Calculated properties

TiAl₂Ge (Cmcm, orthorhombic), (010) surface
functional: r2SCAN
surface energy: 0.97 J m⁻²

Zr2Si2AsTe (P4/nmm)
functional: r2SCAN
G-modulus: 69 GPa
E-modulus: 169 GPa

Th2CmO6 (Immm)
functional: r2SCAN
ΔH_f: -3.79 eV atom⁻¹

Cu₇Se₄ (I4₁/amd, tetragonal)
functional: HSE06
calculated band-gap energy: 0.00 eV

ordered GaSb₀.₂₅As₀.₇₅ (P4̄3m, cubic)
functional: r²SCAN+rVV10
G-modulus: 43 GPa
E-modulus: 107 GPa

Ti₈Ga₅N₄ (P6̄m2, hexagonal)
functional: r2SCAN
calculated band-gap energy: 0.00 eV

Be3N2 (P63/mmc)
functional: HSE06
calculated E_g^dir: 6.16 eV
experimental value: Be3N2 (Ia-3): band gap 3.8 eV (film, ellipsometry)

CuBS₂ (P2₁, monoclinic)
functional: r2SCAN
G-modulus: 69 GPa
E-modulus: 173 GPa

RbNaLiAlAs₂ (Pbcm, orthorhombic)
functional: HSE06+D3
calculated band-gap energy: 2.35 eV

CsThCuPo3 (Pnma), (001) surface
functional: r²SCAN+rVV10
surface energy: 0.33 J m⁻²

Cu₃Sc₅In₂S₁₀ (P3m1, trigonal)
functional: r²SCAN+rVV10
calculated band-gap energy: 0.98 eV

Ti₃Ru₄Si (Im3̄m, cubic)
functional: r2SCAN
ΔH_f: -0.88 eV atom⁻¹

Mn₃CoAs₃ (Pnma, orthorhombic)
functional: r2SCAN
net magnetic moment μ: 1.74 μ_B/atom

PtSnGe (P2₁, monoclinic)
functional: r2SCAN
ΔH_f: -0.35 eV atom⁻¹

Ti₉In₄C₆ (P3m1, trigonal)
functional: r2SCAN
density: 6.02 g/cc
energy relative to competing phases: 21 meV/atom
cohesive energy: 5.95 eV atom⁻¹
density of states at the Fermi level: 0.33 per eV per atom

W₄SiB₄ (Immm, orthorhombic)
functional: r2SCAN
mean atomic volume: 10.5 Å^3/atom

In₂Nb₄N₃ (R3̄m, rhombohedral), neutral In vacancy defect (Vac_In)
functional: r2SCAN
total magnetic moment change ΔM upon vacancy formation: 0.00 Bohr magnetons

Ba₈Bi₈AtCl₃₉ (P2, monoclinic)
functional: HSEsol
bandgap calculated with spin–orbit coupling (SOC): 2.01 eV
density: 3.57 g/cc
energy relative to competing phases: 88 meV/atom

Ga5Cr3O12 (P21/m)
functional: r²SCAN+U
ΔH_f: -2.25 eV atom⁻¹

Li₃AlGeSe₅ (Pna2₁, orthorhombic)
functional: derived from HSE06, and from the study of doping limits (r²SCAN, against HSE06's band edges)
energy span from the hole-doping limit to the electron-doping limit: 1.34 eV

Lu₆Y₆Ni₂CuGa₃Ge₆ (P2₁/m, monoclinic), (001) surface
functional: RPBE
remark: on (001), next to Cu, Lu and Y
RPBE energy of N₂ fragments coadsorbed on neighboring sites: -1.73 eV

CuCrO₄ (P1̄, triclinic), (001) surface
functional: r²SCAN+U+rVV10
surface energy: 0.25 J m⁻²

BiAs₃O₆ (P3̄, trigonal)
functional: r²SCAN+rVV10
exfoliation energy: 18.5 meV Å⁻²

BeInAl2AsTeSe3 (P1)
functional: r2SCAN
mean atomic volume: 25.2 Å^3/atom